First-principles data

compound & space group & case & functional & remark & ω_max(Γ) [cm^-1] & measured \\
\hline
Mo1 S1 Se1 & - & freestanding sheet, in the GeSSe lattice & CHGNet 0.3.0 (machine-learned potential) & without LO-TO splitting & 363 & - \\
tetragonal rutile tin dioxide & - & (001)-plane biaxial strain: +0.5% & LDA & without LO-TO splitting & 736 & unstrained SnO2 (rutile, P42/mnm): highest zone-centre phonon 779.2 cm⁻¹ (powder, Raman) \\
ordered EuS0.5Te0.5 & P4/mmm & - & CHGNet 0.3.0 (machine-learned potential) & without LO-TO splitting & 147 & - \\
titanium disilicide & Fm-3m & - & MACE-MPA-0 (machine-learned potential) & without LO-TO splitting & 286 & - \\